Formula & Space group & Case & observed & Method & Result \\
\hline
Bi7CdO6Cl11 & P-1 & (001) surface & - & HSE06, with the vacuum from r2SCAN & ionization energy (HSE06) 8.36 eV; HSE06 electron affinity 5.59 eV \\
Ba1 Sb2 & Cmcm & - & Ba1 Sb2 (P21/m): volume = 34.73 Å³/atom (293 K, diffraction) & DFT (PBE) & cell volume per atom 35 Å^3/atom \\
Na2BaSrAs2 & P4/nmm & - & - & r2SCAN+rVV10 & crystallographic density D$_{x}$ 4.10 g/cc; formation energy ΔE$_{cp}$ relative to the most competing phases 31 meV/atom; cohesion energy 3.14 eV per atom \\
Cl4 Li1 Tl1 & P2$_{1}$/c & - & - & r2SCAN+rVV10 & crystallographic density D$_{x}$ 4.13 g/cc; formation energy ΔE$_{cp}$ relative to the most competing phases 16 meV/atom; cohesion energy 2.86 eV per atom \\
Mn⁴⁺ in K$_{2}$SiF$_{6}$ compressed to 8 GPa & - & - & - & our DFT code and PySCF (periodic CASCI) & E$_{abs}$(⁴T_2) 2.595 eV; E$_{Stokes}$(⁴T_2) 0.402 eV; photon energy of the emitted light 1.809 eV \\
Ge3 Hf2 Sb1 & Cmcm & - & - & r2SCAN meta-GGA & theoretical E$_{g}$ 0.0 eV \\
cubic spinel zinc germanate & Fd$\bar{3}$m & - & - & r2SCAN meta-GGA & enthalpy of formation -1.7 eV per atom \\
CuGaSe$_{2}$ doped to 10^19 cm⁻³ with lithium and grown in a hydrogen ambient (10^0 bar, 350 °C, anion share 1, copper share 1) & - & - & - & VASP (PBEsol with hybrid band edges) & base-10 logarithm of the hole concentration per cm³ 16.41; compensating charge density (log10 of the value in cm⁻³) 18.75; chemical potential excess over saturation -0.329 eV \\
Y$_{2}$MgSe$_{4}$ spinel & - & - & - & r2SCAN+rVV10 & cell volume per atom 28 Å^3/atom \\
IrF3 & C2/m & (001) surface & - & r2SCAN+rVV10 & ionization potential 6.8 eV \\
CsCl-type IrGa & Pm$\bar{3}$m & - & - & r2SCAN meta-GGA & modulus of rigidity (G) 69 GPa; Young's modulus E 190 GPa \\
K3YI6 & R3 & - & - & r2SCAN+rVV10 & enthalpy of formation -1.6 eV per atom \\